Calculated properties

| Compound | Space group | Method | Result | measured |
|---|---|---|---|---|
| Mg14ZnIn | P4/mmm | DFT-r2SCAN | resistivity at 300 K (a) 6.3 μΩ cm; resistivity at 300 K (c) 6.4 μΩ cm | - |
| GdNiAl4 | Cmcm | DFT-PBEsol | resistivity at 300 K (a) 14 μΩ cm; resistivity at 300 K (b) 46 μΩ cm; resistivity at 300 K (c) 21 μΩ cm | - |
| Y3Mg3PdCuZn | P-6 | DFT-r2SCAN | resistivity at 300 K (a) 53 μΩ cm; resistivity at 300 K (c) 26 μΩ cm | - |
| LaOsSi3 | I4mm | PBEsol with spin–orbit coupling | resistivity at 300 K (a) 37 μΩ cm; resistivity at 300 K (c) 23 μΩ cm | - |
| HoRh2B2C | I4/mmm | DFT-r2SCAN | resistivity at 300 K (a) 18 μΩ cm; resistivity at 300 K (c) 22 μΩ cm | - |
| Zr10Ga6N | P-31m | DFT-r2SCAN | resistivity at 300 K (a) 270 μΩ cm; resistivity at 300 K (c) 100 μΩ cm | - |
| NaBi | P4/mmm | PBEsol with spin–orbit coupling | resistivity at 300 K (a) 16 μΩ cm; resistivity at 300 K (c) 63 μΩ cm | - |
| Ba2ZnGa4Al3 | P-4m2 | DFT-r2SCAN | resistivity at 300 K (a) 24 μΩ cm; resistivity at 300 K (c) 56 μΩ cm | - |
| LaZn3Ge | Cmcm | DFT-r2SCAN | resistivity at 300 K (a) 19 μΩ cm; resistivity at 300 K (b) 20 μΩ cm; resistivity at 300 K (c) 24 μΩ cm | - |
| LaRuRhGa2 | I-4m2 | DFT-r2SCAN | resistivity at 300 K (a) 58 μΩ cm; resistivity at 300 K (c) 47 μΩ cm | - |
| NaAlSi | P4/nmm | DFT-r2SCAN | resistivity at 300 K (a) 96 μΩ cm; resistivity at 300 K (c) 3400 μΩ cm | resistivity 1660 μΩ cm (tetragonal anti-PbFCl type, in the basal plane, 300 K, electrical transport), resistivity 19700 μΩ cm (tetragonal anti-PbFCl type, along c, 300 K, electrical transport) |
| ZrNb3C4 | R-3m | DFT-r2SCAN | resistivity at 300 K (a) 35 μΩ cm; resistivity at 300 K (c) 35 μΩ cm | - |
| ScSn2 | I4_1/amd | PBEsol with spin–orbit coupling | resistivity at 300 K (a) 23 μΩ cm; resistivity at 300 K (c) 64 μΩ cm | - |
| Zr5Al2C3 | R-3m | DFT-r2SCAN | resistivity at 300 K (a) 21 μΩ cm; resistivity at 300 K (c) 160 μΩ cm | - |
| Tm2Pd2Pb | P4/mbm | DFT-r2SCAN | resistivity at 300 K (a) 32 μΩ cm; resistivity at 300 K (c) 17 μΩ cm | - |
| Ba2Sb | I4/mmm | PBEsol with spin–orbit coupling | resistivity at 300 K (a) 99 μΩ cm; resistivity at 300 K (c) 1500 μΩ cm | - |
| ThPtGa | P-62m | DFT-r2SCAN | resistivity at 300 K (a) 55 μΩ cm; resistivity at 300 K (c) 32 μΩ cm | - |
| Sr4Rh | Cmce | DFT-r2SCAN | resistivity at 300 K (a) 22 μΩ cm; resistivity at 300 K (b) 20 μΩ cm; resistivity at 300 K (c) 23 μΩ cm | - |
| Ti3SnC2 MAX phase | P6_3/mmc | DFT-r2SCAN | resistivity at 300 K (a) 14 μΩ cm; resistivity at 300 K (c) 22 μΩ cm | - |
| Ca2Cu6P5 | I4/mmm | DFT-r2SCAN | resistivity at 300 K (a) 33 μΩ cm; resistivity at 300 K (c) 58 μΩ cm | resistivity 9 μΩ cm (roughly, at room temperature, by a four-probe method, on a polycrystal) |
| La2Pd2Ag | P4/mbm | DFT-r2SCAN | resistivity at 300 K (a) 62 μΩ cm; resistivity at 300 K (c) 46 μΩ cm | - |
| CuGe | P6_3/mmc | DFT-r2SCAN | resistivity at 300 K (a) 9.3 μΩ cm; resistivity at 300 K (c) 12 μΩ cm | - |
| EuGa2Al2 | I4/mmm | DFT-PBEsol | resistivity at 300 K (a) 18 μΩ cm; resistivity at 300 K (c) 27 μΩ cm | - |
| Mn5Ga2Si | I4/mmm | DFT-PBEsol | resistivity at 300 K (a) 26 μΩ cm; resistivity at 300 K (c) 23 μΩ cm | - |
| Y3Rh3Ga8 | Immm | DFT-r2SCAN | resistivity at 300 K (a) 54 μΩ cm; resistivity at 300 K (b) 46 μΩ cm; resistivity at 300 K (c) 120 μΩ cm | - |
| ZrAuGa | P-6m2 | PBEsol with spin–orbit coupling | resistivity at 300 K (a) 44 μΩ cm; resistivity at 300 K (c) 77 μΩ cm | - |
| La3Pd2CuIn3 | P-62m | DFT-r2SCAN | resistivity at 300 K (a) 90 μΩ cm; resistivity at 300 K (c) 27 μΩ cm | - |
| Mo5B2P | I4/mcm | DFT-r2SCAN | resistivity at 300 K (a) 49 μΩ cm; resistivity at 300 K (c) 48 μΩ cm | - |
| cherepanovite (RhAs) | - | DFT-r2SCAN | resistivity at 300 K (a) 96 μΩ cm; resistivity at 300 K (b) 50 μΩ cm; resistivity at 300 K (c) 41 μΩ cm | - |
| YCo2In | Pmma | DFT-PBEsol | resistivity at 300 K (a) 130 μΩ cm; resistivity at 300 K (b) 120 μΩ cm; resistivity at 300 K (c) 260 μΩ cm | - |
| LaPdAu4 | P-6m2 | PBEsol with spin–orbit coupling | resistivity at 300 K (a) 41 μΩ cm; resistivity at 300 K (c) 18 μΩ cm | - |
| epsilon carbide (Fe3C) | - | DFT-PBEsol | resistivity at 300 K (a) 33 μΩ cm; resistivity at 300 K (c) 17 μΩ cm | Fe3C (Pnma): resistivity 100 μΩ cm (polycrystal, 295 K) |